{"formula": "ordered Cd0.2Zn0.8S0.4Se0.6(11-20) surface", "sg": "R3m", "case": "7.9-Å-thick slab", "xc": "DFT-HSE06", "VBM depth below vacuum [eV]": 6.48}
{"formula": "indium monophosphide(110) surface", "case": "6.2-Å-thick slab", "experiment": "ionisation energy = 5.85 eV ((110) face, photoemission)", "xc": "DFT-PBEsol", "VBM depth below vacuum [eV]": 5.22}
{"formula": "Pb4SnS5(110) surface", "sg": "I4/m", "case": "19.7-Å-thick slab", "xc": "DFT-PBEsol", "VBM depth below vacuum [eV]": 4.01}
{"formula": "OsBiSe(010) surface", "sg": "P21/c", "case": "12.8-Å-thick slab", "xc": "DFT-r2SCAN", "VBM depth below vacuum [eV]": 4.64}
{"formula": "Mg2Cr2O7", "case": "(110) thin film, ~15 Å thick, indexed on the ordered crystal's axes, outermost O replaced by S", "xc": "DFT-r2SCAN", "VBM depth below vacuum [eV]": 5.99}
{"formula": "Rb2YScS4", "case": "(11-20) thin film, thickness of about 8 Å, with substitution of the outermost Rb by K", "xc": "HSE12", "VBM depth below vacuum [eV]": 5.42}
{"formula": "Ca2VO4", "case": "(010) thin film, ~14 Å thick, indexed on the ordered crystal's axes", "xc": "DFT-PBEsol", "VBM depth below vacuum [eV]": 2.26}
{"formula": "BaMgO2(010) surface", "sg": "Pnma", "case": "5.2-Å-thick slab", "xc": "DFT-r2SCAN", "VBM depth below vacuum [eV]": 3.86}
{"formula": "ordered In0.8Al0.2P0.4Sb0.6(100) surface", "sg": "C2", "case": "19.5-Å-thick slab", "xc": "HSE12s+SOC", "VBM depth below vacuum [eV]": 4.48}
{"formula": "diindium trisulfide(100) surface", "sg": "P21/m", "case": "12.4-Å-thick slab", "xc": "DFT-PBEsol", "VBM depth below vacuum [eV]": 6.76}
{"formula": "Zr3S3Se2Te", "sg": "Cm", "case": "isolated sheet, 1L", "xc": "TASK", "remark": "doubtful", "VBM depth below vacuum [eV]": 5.39}
{"formula": "CaTaNO2(100) surface", "sg": "I4/mcm", "case": "5.4-Å-thick slab", "xc": "SOGGA", "VBM depth below vacuum [eV]": 4.91}